First-principles data

Measurements on In3AlP4 (alloy, P63mc) find a band gap of 2.05 eV (nanostructure, 300 K, cathodoluminescence). When rhombohedral In3AlP4 (#160) (-1% biaxial strain parallel to (0001)) is calculated with revPBE, the calculated lowest direct band-gap energy E_dir is 1.184 eV.
We ran HSE06 on cubic disodium oxide (Na2O) (#224) (same cell size and shape as Ag2O) and found that its calculated lowest direct band-gap energy E_dir is 1.971 eV.
We ran HSE06@PBE on matlockite-type BaFI (#129) (-0.8% [100] uniaxial strain) and found that its calculated lowest direct band-gap energy E_dir is 4.775 eV.
We ran rev-vdW-DF2 on WMoS2Te2 (P3m1) (-0.8% uniaxial strain along [1-100]) and found that its calculated lowest direct band-gap energy E_dir is 1.294 eV.
Experiment gives SnO2 (Pbcn) a band gap of 3.74 eV (film, optical transmission). When α-PbO2-type stannic oxide (#60) is calculated with LDA (remark: doubtful), the calculated lowest direct band-gap energy E_dir is 1.473 eV.
Experiment gives Si3N4 (cubic spinel, Fd-3m) a band gap of 4.8 eV (powder, soft X-ray absorption and emission spectroscopy). When β-silicon nitride is calculated with HSE06@PBE, the calculated lowest direct band-gap energy E_dir is 6.038 eV.
When trigonal Sn3S5Se (#156) (+1.5% [0001] uniaxial strain) is calculated with HSE06@PBE, the calculated lowest direct band-gap energy E_dir is 1.944 eV.
When monoclinic In3GaN4 (#6) (+1.6% [010] uniaxial strain) is calculated with LDA, the calculated lowest direct band-gap energy E_dir is 0.177 eV.
We ran PBEsol on rhombohedral ScInN2 (#166) and found that its calculated lowest direct band-gap energy E_dir is 2.270 eV.
When rhombohedral Sc2AlBiO6 (#146) (-1% biaxial strain parallel to (0001)) is calculated with HSEsol, the calculated lowest direct band-gap energy E_dir is 3.990 eV.
We ran HSE06@PBE on BaSnZr2O6 (P4/mmm) (at 2 GPa) and found that its calculated lowest direct band-gap energy E_dir is 4.297 eV.
When rhombohedral In8TeSSe6 (#160) ((0001) in-plane biaxial strain of -3%, no out-of-plane cell relaxation) is calculated with PBE+D3, the calculated lowest direct band-gap energy E_dir is 0.728 eV.
When orthorhombic HfZr3O8 (#38) (+1.5% biaxial strain parallel to (001)) is calculated with LDA, the calculated lowest direct band-gap energy E_dir is 3.845 eV.
When rhombohedral Al4GaN5 (#166) is calculated with PBEsol, the calculated lowest direct band-gap energy E_dir is 4.057 eV.
Experiment gives MgSiO3 (enstatite, Pbca) a band gap of 8.8 eV (300 K, normal-incidence specular reflectance). When monoclinic magnesium metasilicate (MgSiO3) (#12) is calculated with HSE06@PBE, the calculated lowest direct band-gap energy E_dir is 6.586 eV.
We ran r2SCAN on Si2SnGe (P31m) (-1% biaxial strain in the (0001) plane) and found that its calculated lowest direct band-gap energy E_dir is 0.757 eV.
When tetragonal LaBiGa2O6 (#121) is calculated with PBE, the calculated lowest direct band-gap energy E_dir is 2.568 eV.
When orthorhombic LuSc2N3 (#71) is calculated with r2SCAN, the calculated lowest direct band-gap energy E_dir is 1.033 eV.
We ran LAK on trigonal YLuO3 (#156) ((0001) in-plane biaxial strain of +3%, no out-of-plane cell relaxation) and found that its calculated lowest direct band-gap energy E_dir is 4.506 eV.
We ran HSE06@PBE on trigonal SnSi7C8 (#156) (+1.5% [11-20] uniaxial strain) and found that its calculated lowest direct band-gap energy E_dir is 3.257 eV.
When Mo2S2SeTe (P3m1) is calculated with HSE06, the calculated lowest direct band-gap energy E_dir is 0.889 eV.
We ran HSE06@PBE on Al2SbAs (Pmn21) and found that its calculated lowest direct band-gap energy E_dir is 1.445 eV.
When orthorhombic BaCaHf2O6 (#25) (at p = 4 GPa) is calculated with PBEsol, the calculated lowest direct band-gap energy E_dir is 3.742 eV.
As measured, MgSiP2 (I-42d) has a band gap of 2.2 eV. We ran LDA on chalcopyrite magnesium silicon phosphide and found that its calculated lowest direct band-gap energy E_dir is 1.146 eV.